First-principles data

When O12 Ru2 W3 (Cmm2) is calculated with r2SCAN, the bulk modulus is 191 GPa.
When As1 F4 Li2 O4 Sb1 (P-1) is calculated with r2SCAN+rVV10, the bulk modulus is 104 GPa.
When Ag2 S4 W1 (I-42m) is calculated with r2SCAN, the bulk modulus is 17 GPa.
When Al2 Ge5 O13 (P-1) is calculated with r2SCAN+rVV10, the bulk modulus is 250 GPa.
When Th7Sc3Pt7Au3Pb7Sn3 (R3m) is calculated with r2SCAN+rVV10, the bulk modulus is 108 GPa.
We ran r2SCAN on Os1 Ru1 (P-6m2) and found that its bulk modulus is 386 GPa.
When Au2 C3 V4 (P-3m1) is calculated with r2SCAN, the bulk modulus is 225 GPa.
When Ni1 Pt2 V1 (Pmmn) is calculated with r2SCAN, the bulk modulus is 263 GPa.
When Ir1 O2 (I4/m) is calculated with r2SCAN, the bulk modulus is 147 GPa.
We ran r2SCAN on Ba5 Ta8 Te9 (Cmmm) and found that its bulk modulus is 40 GPa.
When Au2 Ir2 Pa1 Rh1 (C2/m) is calculated with LDA, the bulk modulus is 241 GPa.
We ran r2SCAN on Al9 Co2 K1 (P6/mmm) and found that its bulk modulus is 81 GPa.
We ran r2SCAN on Ba2BiAlO6 (R-3m) and found that its bulk modulus is 116 GPa.
When Co2GaSb (P21) is calculated with r2SCAN+rVV10, the bulk modulus is 134 GPa.
When C15 HfW2 (Fd-3m) is calculated with PBEsol, the bulk modulus is 234 GPa.
When LaNb7Cr16 (P-43m) is calculated with r2SCAN, the bulk modulus is 59 GPa.
We ran r2SCAN+rVV10 on Ga3 In1 S5 (P1) and found that its bulk modulus is 28 GPa.
We ran r2SCAN on Gd1 K1 O2 (R-3m) and found that its bulk modulus is 84 GPa.
When LiZrNbN3 (Cmcm) is calculated with PBEsol, the bulk modulus is 228 GPa.
When Lu1 Ru4 Sc1 W1 Zr1 (R3m) is calculated with r2SCAN, the bulk modulus is 198 GPa.
When Sc2 Se1 Te2 (R-3m) is calculated with r2SCAN+rVV10, the bulk modulus is 33 GPa.
When Os1 Pt7 Ru8 Sc15 V1 (R3m) is calculated with PBEsol, the bulk modulus is 167 GPa.
We ran r2SCAN on B1 Pt12 Sc4 (Im-3m) and found that its bulk modulus is 219 GPa.
We ran r2SCAN+rVV10 on CsLaThGeS2 (P3m1) and found that its bulk modulus is 52 GPa.
We ran r2SCAN+rVV10 on Bi1 Nb2 Ta1 (P4/nmm) and found that its bulk modulus is 81 GPa.
When Al2 Ge1 Ti1 (Pmma) is calculated with r2SCAN, the bulk modulus is 108 GPa.
When Hg3 Pt5 (P4/mmm) is calculated with r2SCAN, the bulk modulus is 184 GPa.
We ran r2SCAN on Co1 Fe1 Ni2 (P4/mmm) and found that its bulk modulus is 210 GPa.
We ran r2SCAN+rVV10 on B4 MgSe and found that its bulk modulus is 51 GPa. In experiments on MgSe (Fm-3m), the bulk modulus is 62.8 GPa (powder, energy-dispersive X-ray diffraction under pressure).
When La1 Ni2 O1 Si2 (I4/mmm) is calculated with r2SCAN, the bulk modulus is 144 GPa.
We ran r2SCAN+rVV10 on K1 Sb5 Ti3 (P6/mmm) and found that its bulk modulus is 35 GPa.
We ran r2SCAN on Bi11 F1 Mn1 O29 S6 (P1) and found that its bulk modulus is 60 GPa.